First-principles data

DFT (PBE) predicts that a (110)-oriented modified-fluorite RuO$_{2}$ surface (d$_{slab}$ = 6.8 Å) (remark: doubtful: it includes the strain energy of another functional's geometry) has a surface energy per unit area of 1.59 J/m^2. SCAN predicts that Sr$_{4}$Zr$_{2}$SnPbO$_{12}$ (P4/m, no. 83) has a conduction-band effective mass of 0.39 mₑ. PBE+D3(BJ) gives SnCuO$_{2}$ (P4mm, no. 99) a length of lattice vector a of 3.859 angstrom, a ρ of 5.885 g/cc and a mean nearest-neighbor separation of 2.035 angstrom. vdW-DF-cx predicts that Cl substituting for S (site 1 of 6) in CdZn5S6 (P3m1) (1 in 18) (remark: doubtful: it includes the strain energy of another functional's geometry) has a ΔE$_{sub}$ of 1.54 eV. DFT (PBE) predicts that GeSi$_{5}$ (Imm2, no. 44) has a formation energy from the elements of 0.01 eV per atom. PET-OMat-S (machine-learned potential) gives HfZrSi$_{2}$ (P2$_{1}$/c, no. 14) a formation energy from the elements of -0.88 eV per atom. CHGNet 0.3.0 (machine-learned potential) predicts that rhombohedral perovskite BaTiO$_{3}$ has an average volume per atom of 13.6 Å^3/atom. Experiment gives it a volume of 12.84 Å³/atom (diffraction). DFT (PBE) gives La at the Y position (La$_{\mathrm{Y}}$) in rock-salt YP (Fm-3m, no. 225) (site fraction 1/16) (remark: doubtful: it includes the strain energy of another functional's geometry) a ΔE$_{sub}$ of 0.35 eV. MACE-MPA-0 (machine-learned potential) gives a (001)-oriented MgSiO$_{3}$ surface (C2/m, no. 12) (d$_{slab}$ = 5.6 Å) a surface energy per unit area of 1.14 J/m^2. DFT (PBE) gives a (010) thin film of Ba$_{2}$AlSb (about 10 Å thick, orientation given in the ordered crystal's axes, with arsenic in place of the outermost antimony) a workfunction of 2.72 eV. PBE+D3(BJ) gives a two-dimensional crystal of δ-GaSe (4 ML) a CBM depth below vacuum of 4.11 eV. Experimentally, GaSe (phase not stated) has an electron affinity of 3.35 eV. WC predicts that B1 InN (remark: doubtful) has a density of states N(E) averaged over approximately E$_{F}$ ± 0.4 eV of 0.034 states/eV per atom. SevenNet-l3i5 (machine-learned potential) gives a (11-20)-oriented α-MnTe surface (P6$_{3}$/mmc, no. 194) (d$_{slab}$ = 4.2 Å) (remark: not the ground state) a surface energy per unit area of 0.21 J/m^2. r2SCAN meta-GGA gives MgHgIn$_{4}$S$_{8}$ (F-43m, no. 216) a conduction-band effective mass of 0.12 mₑ. HSE06 hybrid DFT gives P at the Te position (P$_{\mathrm{Te}}$) (3-fold site) in a sheet of Sb$_{2}$Te$_{3}$ (with 8.33% phosphorus) (remark: doubtful) a workfunction of 5.27 eV. RPBE gives a neutral O vacancy defect (Vac$_{\mathrm{O}}$) (site 2 of 5) in MgH$_{2}$MoO$_{5}$ (P-1, no. 2) (36-atom supercell, referenced to the pure elements) (remark: doubtful: it includes the strain energy of another functional's geometry) an E$_{f}$ of 5.00 eV.